First-principles data

orthorhombic CoB (Pnma) ([001]–[010] shear strain: +4.5%) was studied in r²SCAN, where its D(E) averaged from about 0.2 eV below to about 0.2 eV above E_F equals 0.206 states/eV per atom, its strain energy equals 10.88 meV atom⁻¹ and its τ equals 10.19 GPa.
Within GGA-PBEsol, trigonal InAgAu2Sb (P3m1) is found to have an atomic volume of 22 Å3/atom.
tetragonal ZnGeP2 (P-4m2) (+1% (001) biaxial strain) was studied in GGA-PBEsol, where its strain energy equals 1.322 meV atom⁻¹ and its average in-plane stress (σ_xx + σ_yy)/2 (tensile > 0) equals 1.291 GPa.
linzhiite (FeSi2) (ε_[001] = +1%, uniaxial) was studied in r²SCAN, where its lowest q = 0 optical phonon frequency ν_opt (minus sign if imaginary) equals 239.0 cm⁻¹.
Pd2AuZn3 (P4/mmm) (+1% biaxial strain in the (001) plane) was studied in HSE, where its calculated VBM–CBM gap equals 0.0 eV.
tetragonal Ir3Sc2Ca (P4/mmm) was studied in vdW-DF, where its D(E) averaged from about 0.2 eV below to about 0.2 eV above E_F equals 0.436 states/eV per atom.
Within GGA-PBEsol, monoclinic SnK2BaS2Se2 (C2) is found to have an atomic volume of 33 Å3/atom.
Cu2Si (R-3m) was studied in r²SCAN, where its ab-plane electron-phonon resistivity at room temperature equals 9.576 μΩ cm, its c-axis ρ_e-ph at room temperature equals 13.13 μΩ cm, its electron-phonon coupling strength λ equals 0.433 and its electron MFP at room temperature equals 9.865 nm.
Within SevenNet-l3i5 (machine-learned potential), hexagonal Au2Ni3Y (P6/mmm) is found to have a formation energy from the elements of -0.3 eV per atom.
Sc3S2 (R-3m) was studied in r²SCAN, where its lattice parameter a equals 3.593 angstrom, its unit-cell parameter c equals 26.30 angstrom, its calculated density equals 3.373 g/cm3, its mean distance to the closest neighbouring atom equals 2.587 angstrom, its smallest first-neighbour distance of sulfur equals 2.583 angstrom and its longest S bond length in the first coordination shell equals 2.594 angstrom.
Within r²SCAN, AgBSe2 (Cc) (at 2 GPa) is found to have a lowest q = 0 optical phonon frequency ν_opt (minus sign if imaginary) of 35.59 cm⁻¹.
Within PBEsol0, rhombohedral ZrMgN2 (R-3m) (biaxially strained by -3% in the (0001) plane, cell otherwise fixed) is found to have a calculated VBM–CBM gap of 2.4 eV.
trigonal FeMn2C6As6 (P-31m) was studied in HSE, where its largest atomic spin magnetic moment equals 4.498 μB.
rhombohedral ZrTeHBr (R3m) was studied in LDA, where its m_e* equals 0.74 m0.
Within LDA (VWN), monoclinic MoHfGe4 (C2/m) is found to have a D(E) averaged from about 0.2 eV below to about 0.2 eV above E_F of 0.318 states/eV per atom.
Within PET-OMat-S (machine-learned potential), monoclinic NiNaO2 (P2_1/c) is found to have an atomic volume of 10 Å3/atom. When NiNaO2 (C2/m) is measured, the volume is 9.98 Å³/atom (diffraction).
Within r²SCAN, orthorhombic Ca4SSe3 (Cmmm) (-2.4% (001) biaxial strain) (remark: without LO-TO splitting) is found to have a maximum zone-center phonon frequency (no LO-TO splitting) of 277 cm⁻¹.
Within optB88-vdW, orthorhombic PtHf (Cmcm) (at the lattice parameters of TiPt) is found to have a D(E) averaged from about 0.2 eV below to about 0.2 eV above E_F of 0.597 states/eV per atom and an average band velocity magnitude at E_F of 3.906 10⁵ m/s.
MnP-type IrSi (Pnma) was studied in MS-B86bl (remark: doubtful: it includes the strain energy of another functional's geometry), where its formation energy from the elements equals -0.6 eV per atom. Experimentally, IrSi (Pnma) has a formation enthalpy of -134 kJ/mol (298 K).
Within r²SCAN+D3(BJ)-ATM, rhombohedral Lu2MgGeO6 (R3) (remark: doubtful) is found to have a directionally averaged hole effective mass (harmonic mean) of 2.172 m0.
trigonal LaCaNaBr6 (P3) (at the lattice parameters of NaSrLaBr6) was studied in DD-RSH-CAM, where its calculated E_g^dir equals 6.324 eV.
Within PET-OMAD-S (machine-learned potential), KYIn2I3Cl3 (P1) is found to have a formation energy from the elements of -1.4 eV per atom.
tetragonal GaAlPt2Ge2 (P-4m2) was studied in r²SCAN, where its atomic volume equals 18 Å3/atom.
Within HSE, orthorhombic Mn2MgO3 (Immm) (remark: not the ground state) is found to have a calculated VBM–CBM gap of 1.9 eV.